Computed values

When In2Ga4P3As3 (P3m1) is calculated with PET-OMat-S (machine-learned potential), the enthalpy of formation is -0.28 eV atom⁻¹. When wurtzite GaP (P63mc) (+0.75% biaxial strain in the (0001) plane) is calculated with PET-OMat-S (machine-learned potential), the cell volume per atom is 21.2 Å^3/atom. When unstrained GaP (F-43m) is measured, the volume is 20.24 Å³/atom (diffraction). We ran PBEsol on MoZr₂Ti₂C₅ (R3m, rhombohedral) (-1.5% biaxial strain in the (0001) plane) and found that its calculated energy gap is 0.00 eV. When NiSr₂TeO₆ (I4/m, tetragonal) (+1% uniaxial strain along [001]) is calculated with r²SCAN+rVV10 (remark: not the ground state), the total magnetic moment per atom is 0.20 Bohr magnetons per atom. When WIn₆O₁₂ (R3̄, rhombohedral) (+2% uniaxial strain along [11-20]) is calculated with HSE06@PBE, the calculated energy gap is 3.52 eV. We ran PBE on Bi₂AgRbO₄ (C2, monoclinic) and found that its cell volume per atom is 25.4 Å^3/atom. When C54 TiSi₂ (Fddd, orthorhombic) is calculated with PBE, the cell volume per atom is 14.2 Å^3/atom. Experiment gives it a volume of 14.14 Å³/atom (diffraction). We ran MACE-MPA-0 (machine-learned potential) on Ti₂ZrPb₃O₉ (Pmm2, orthorhombic) (+0.75% uniaxial strain along [100]) (remark: doubtful: it relaxed to a cell whose proportions differ from the given one's by over 8%) and found that its strain energy Es is 0.259 meV atom⁻¹ and its applied uniaxial stress (σ > 0 for tension) is 0.741 GPa. We ran PBEsol on YSc4N5 (I4/m) (remark: without LO-TO splitting) and found that its top zone-centre optical mode is 567 cm-1. We ran PET-OMAD-S (machine-learned potential) on TaScSr₂O₆ (P4/mmm, tetragonal) (remark: without LO-TO splitting) and found that its top zone-centre optical mode is 786 cm-1. When Pb2ZrNbO6 (P4mm) is calculated with SevenNet-0 (machine-learned potential) (remark: without LO-TO splitting), the top zone-centre optical mode is 571 cm-1. We ran MACE-MPA-0 (machine-learned potential) on Pb2BiTaO6 (Pmna) (remark: without LO-TO splitting) and found that its top zone-centre optical mode is 689 cm-1. We ran MACE-MPA-0 (machine-learned potential) on TiSnBa₂O₆ (Fm3̄m, cubic) (-2% uniaxial strain along [001]) and found that its cell volume per atom is 13.6 Å^3/atom. We ran PBEsol on VInO₃ (R3c, rhombohedral) (-3.6% uniaxial strain along [0001], other dimensions held) and found that its D(E) averaged from about 0.2 eV below to about 0.2 eV above EF is 0.561 states/eV per atom, its degree of spin polarisation around EF is 94.74 %, its maximum atom-resolved spin moment is 1.410 Bohr magnetons and its applied uniaxial stress (σ > 0 for tension) is -6.798 GPa. When ZrO2 (Pca21) (+0.5% biaxial strain in the (001) plane) is calculated with PBEsol (remark: doubtful), the conduction-band effective mass is 1.85 mₑ. When AlGa₃N₄ (Amm2, orthorhombic) is calculated with r²SCAN, the hole conductivity effective mass (directional harmonic mean) is 0.458 mₑ. We ran PW91 on Ta₃Hf₂C₅ (R3̄m, rhombohedral) (+1% uniaxial strain along [1-100], other dimensions held) and found that its calculated energy gap is 0.00 eV. We ran PET-MAD-S 1.6 (machine-learned potential) on GaScYN₃ (P3m1, trigonal) (-1% uniaxial strain along [11-20]) and found that its strain energy Es is 0.612 meV atom⁻¹ and its applied uniaxial stress (σ > 0 for tension) is -1.820 GPa. When GaTlSSe (P6̄m2, hexagonal) is calculated with PBE+D3(BJ), the lowest optical phonon frequency at Γ (imaginary shown as negative) is 18.13 cm-1. When TiMo3S8 (P-6m2) is calculated with PBE (remark: doubtful: it includes the strain energy of another functional's geometry), the enthalpy of formation is -0.94 eV atom⁻¹. We ran PBEsol on MoTa (Pm3̄m, cubic) and found that its D(E) averaged from about 0.2 eV below to about 0.2 eV above EF is 0.591 states/eV per atom and its ⟨vF⟩ is 8.008 10⁵ m/s. When Ge₂ZrTiO₆ (R3m, rhombohedral) (+2.4% uniaxial strain along [0001], other dimensions held) is calculated with HSE06, the calculated energy gap is 3.49 eV. We ran CHGNet 0.3.0 (machine-learned potential) on β-SrSi2 (I41/amd) and found that its cell volume per atom is 23.3 Å^3/atom. Experiment gives it a volume of 22.63 Å³/atom (diffraction). We ran PBEsol on Sr3PSb (Pmm2) (on the lattice of Ca3PSb) and found that its mean nearest-neighbour distance is 2.919 Å and its Sr-site bond distance averaged over the first neighbor shell is 3.205 Å. When TaK₃O₈ (I4̄2m, tetragonal) is calculated with PBEsol (remark: without LO-TO splitting), the top zone-centre optical mode is 903 cm-1. In experiments on it, the highest zone-centre phonon is 833 cm⁻¹ (powder, room-temperature Raman). We ran PBE on Sn₂SSe (Pmn2₁, orthorhombic) and found that its calculated energy gap is 0.48 eV. When Au₂InN (P4/mmm, tetragonal) is calculated with SevenNet-l3i5 (machine-learned potential) (remark: doubtful: it relaxed to a cell whose proportions differ from the given one's by over 8%), the enthalpy of formation is 0.68 eV atom⁻¹. We ran PBE on a freestanding sheet of TaLuS₂Se₂ (on the lattice of InTaS2Se2) and found that its work function Φ is 5.74 eV. We ran WC on Rb2KFeF6 (Fm-3m) and found that its total magnetic moment per atom is 0.50 Bohr magnetons per atom. We ran PBE on Ca₃PVO₇ (I4mm, tetragonal) and found that its D(E) averaged from about 0.4 eV below to about 0.4 eV above EF is 0.186 states/eV per atom, its degree of spin polarisation around EF is 57.38 % and its maximum atom-resolved spin moment is 1.389 Bohr magnetons. When Mo₂VCsO₈ (P3̄m1, trigonal) is calculated with PW91, the calculated energy gap is 0.00 eV. We ran PBEsol on Al2AsSb (R3m) and found that its enthalpy of formation is -0.24 eV atom⁻¹.